r²SCAN+SOC gives AuIn3As2Te2 (space group No. 115) a mean atomic volume of 30.8 Å^3/atom.
PET-OMat-S (machine-learned potential) predicts that Ni2Cu (space group No. 164) has a mean atomic volume of 11.0 Å^3/atom.
PBEsol predicts that HgTe (space group No. 154) ((11-20) biaxial strain, ε = +2%) has a mean atomic volume of 30.5 Å^3/atom. Experimentally, unstrained HgTe (F-43m) has a volume of 34.01 Å³/atom (diffraction).
r²SCAN predicts that CaAlGaTe4 (space group No. 40) has a mean atomic volume of 32.1 Å^3/atom.
r²SCAN+D4 predicts that ZnSiN2 (space group R3m) (at 3 GPa) has a mean atomic volume of 10.2 Å^3/atom.
PBEsol gives Ba4P2O (space group Cmce) a mean atomic volume of 30.6 Å^3/atom.
HISS gives Ca2N2Se (space group C2/c) (remark: doubtful: it relaxed to a cell whose proportions differ from the given one's by over 8%) a mean atomic volume of 19.4 Å^3/atom.
rVV10 predicts that SnPb3Cl4I4 (space group No. 1) (remark: doubtful: it relaxed to a cell whose proportions differ from the given one's by over 8%) has a mean atomic volume of 35.7 Å^3/atom.
PET-OMat-S (machine-learned potential) gives LuScO2S (space group No. 99) a mean atomic volume of 16.7 Å^3/atom.
SCAN gives BaCaSe2 (space group No. 194) a mean atomic volume of 30.7 Å^3/atom.
HSE06 predicts that Sn2CdS2Se (space group No. 156) has a mean atomic volume of 24.3 Å^3/atom.
r²SCAN gives InAlPBi (space group No. 26) a mean atomic volume of 28.3 Å^3/atom.
PBEsol gives MgHgZnSe3 (space group P3m1) (-1% biaxial strain in the (11-20) plane) a mean atomic volume of 25.4 Å^3/atom.
LDA predicts that Sc3Si (space group No. 221) has a mean atomic volume of 18.5 Å^3/atom.
LDA gives Cs5H3F2 (space group No. 12) ((001) biaxial strain, ε = -2.4%) a mean atomic volume of 25.3 Å^3/atom.
r²SCAN gives MgLaNi2Bi2 (space group No. 164) a mean atomic volume of 21.6 Å^3/atom.
r²SCAN+SOC predicts that HfAgNiAl (space group No. 186) has a mean atomic volume of 16.1 Å^3/atom.
r²SCAN predicts that CaHfSb (space group No. 129) has a mean atomic volume of 26.2 Å^3/atom.
PBEsol gives CdCoOS (space group P4/nmm) a mean atomic volume of 14.6 Å^3/atom.
N12 gives Ta2NbSn3Se6 (space group No. 189) a mean atomic volume of 22.7 Å^3/atom.
MS-B86bl gives VOs (space group No. 221) a mean atomic volume of 13.5 Å^3/atom.
r²SCAN predicts that MgZn3Se2Te2 (space group Amm2) has a mean atomic volume of 26.6 Å^3/atom.
vdW-DF-cx predicts that Ca2PtSe (space group No. 166) has a mean atomic volume of 24.9 Å^3/atom.
PET-OMat-S (machine-learned potential) gives Ga2AlN2Sb (space group No. 8) a mean atomic volume of 15.8 Å^3/atom.
HISS gives Ca4Ni (space group No. 221) a mean atomic volume of 35.9 Å^3/atom.
LDA gives LaInTe2 (space group R3m) (+1% uniaxial strain along [11-20]) a mean atomic volume of 34.8 Å^3/atom.
PET-MAD-S 1.6 (machine-learned potential) predicts that tetragonal LaVO4 (space group No. 141) has a mean atomic volume of 15.2 Å^3/atom. Experimentally, LaVO4 (P21/c) has a volume of 13.90 Å³/atom (293 K, diffraction).
PBEsol predicts that ZrTaAg (space group No. 129) has a mean atomic volume of 18.6 Å^3/atom.
r²SCAN predicts that In2Al4N3P3 (space group No. 156) has a mean atomic volume of 16.9 Å^3/atom.
r²SCAN gives BaAl2AgSi (space group No. 107) a mean atomic volume of 22.2 Å^3/atom.
LDA gives RuPdAl2 (space group No. 225) a mean atomic volume of 13.2 Å^3/atom.
LDA+SOC predicts that MgHgS2 (space group P3m1) has a mean atomic volume of 23.1 Å^3/atom.